Calculated properties

Crystal; Space group; System; Theory; Calculated smallest direct gap [eV]; expt.
AlB3As4; Pmm2; -; DFT (LDA); 0.952; -
ordered Mg0.25Cd0.25Zn0.5O; Pmm2, No. 25; -2% isotropic strain within the (100) plane; DFT (LDA); 0.833; -
In2AlN3; P-3m1, No. 164; -; DFT (PBE); 0.950; -
ordered Hg0.5Cd0.5Se0.5Te0.5; Pmm2, No. 25; -; mBJ; 0.636; -
Na4TiP2O9; Cmme, No. 67; -1% [001] uniaxial strain; HSEsol; 4.554; -
In2Al4PAs5; Cm, No. 8; -; PW91; 1.109; -
ordered CdS0.8Se0.2; Cm, No. 8; -; HSE06@PBE; 1.796; -
TaVO5; P2_1/m, No. 11; under an applied pressure of 10 GPa; r2SCANh; 2.941; -
ordered Ge0.5Si0.5C; P-6m2, No. 187; -; PBE+D3(BJ); 1.534; -
MgF2; Pa-3, No. 205; under an applied pressure of 20 GPa; DFT (PBEsol); 7.912; MgF2 (P42/mnm) at ambient pressure: band gap = 12.4 eV (reflectance)
SrGeS2; Pmc2_1, No. 26; -; rev-vdW-DF2; 1.009; -
TiZr2S6; -; sheet, ΔL/L0 = +2.4% along the in-plane direction orthogonal to a shortest lattice vector, other dimensions clamped; HSE03; 1.332; -